crystal; space group; case; experiment; method; remark; electron effective mass m* [m₀]
rhombohedral InAl4P3As2; R3m; +2.4% biaxial strain in the (0001) plane, other dimensions held; -; PBE; -; 0.12
Ca2LaNbO6; Pmm2; -; -; PBEsol; -; 0.63
monoclinic TaVO5; P2_1/m; -0.5% uniaxial strain along [100]; -; PBE; doubtful; 4.79
monoclinic Cd4S2SeTe; Pm; -; -; PBEsol; doubtful: the gap is so narrow that the bands may be inverted; 0.06
monoclinic W4S5Te3; Pm; at 2 GPa; -; LDA; doubtful: the gap is so narrow that the bands may be inverted; 0.42
trigonal InAlN2; P3m1; -0.5% biaxial strain in the (0001) plane; -; LAK; -; 0.19
orthorhombic Sc3InN4; Cmmm; -; -; WC; -; 0.28
ScY2AlN4; P-42m; -; -; revTPSS; -; 0.32
rhombohedral Mg2TiGeO6; R3; +0.5% uniaxial strain along [0001]; -; LDA; -; 1.38
HfOS; P213; -; -; LDA; doubtful: the k-points may have missed a band edge, or a crossing of bands; 1.01
orthorhombic CdSO4 (cadmium sulfate); Cmcm; -; -; PBEsol; -; 0.43
monoclinic GeSiO4; Cc; -0.8% biaxial strain in the (001) plane; -; PBE; -; 0.55
HfTiO4; I41md; -; -; TPSS; doubtful; 1.34
monoclinic YScGa2O6; P2_1/c; -; -; PBE; -; 0.39
SnSi3O8; Immm; -; -; PBEsol; -; 0.36
tetragonal Ge2Si; I-4m2; -1% biaxial strain in the (110) plane; -; LDA; doubtful: the gap is so narrow that the bands may be inverted; 0.26
tetragonal BaIn2HfO6; P4/mmm; -; -; PBE; -; 0.46
WSSe; -; sheet, +1.6% biaxial strain in its plane; -; GFN1-xTB (tight binding); -; 0.40
tetragonal ScSi2NbO8; I-4m2; -; -; LAK; -; 2.29
BaSrTi2O6; P4mm; +1.5% biaxial strain in the (001) plane; -; rSCAN; -; 0.65
CdGa2S4; Fd-3m; -1.2% uniaxial strain along [001]; unstrained CdGa2S4 (I-4): electron mass 0.19 m_e (single crystal, in the basal plane, 10 K, analysis of measured exciton spectra); PBEsol; -; 0.11
hexagonal Al2BN3; P6_3mc; at 12 GPa; -; PBEsol; doubtful; 0.51
monoclinic BiSbSe2Te; P2/m; -; -; rev-vdW-DF2; -; 0.11
orthorhombic In6P5As; C222; -2.4% biaxial strain in the (001) plane; -; r2SCAN+D3(BJ); -; 0.07
orthorhombic LuYIn2O6; Imm2; -; -; r2SCAN+D3(BJ); -; 0.38
orthorhombic InGaAlP3; Imm2; -; -; r2SCAN; doubtful; 0.37
monoclinic Si3GeO8; C2; -; -; AM05; -; 0.61
orthorhombic Cs2S3 (dicesium trisulfide); Cmc2_1; +5.4% shear strain between [010] and [001]; -; PBEsol; -; 0.64
ZrSn3S8; -; sheet; -; r2SCAN; -; 0.37
monoclinic SnGe4SeTe4; Cm; -1% biaxial strain in the (100) plane; -; rVV10; -; 0.23
trigonal PbSb2O6 (lead metaantimonate); P-31m; -; -; r2SCAN; -; 0.41
trigonal Mg2Cd4S3Se3; P3m1; at 4 GPa; -; LDA; -; 0.13